Benchmark for C9H7ClN2 (P-1)

Volume
- lab: 10.61 Å³/atom (200 K, diffraction)
- calculated, r2SCAN+rVV10: 9.97 Å³/atom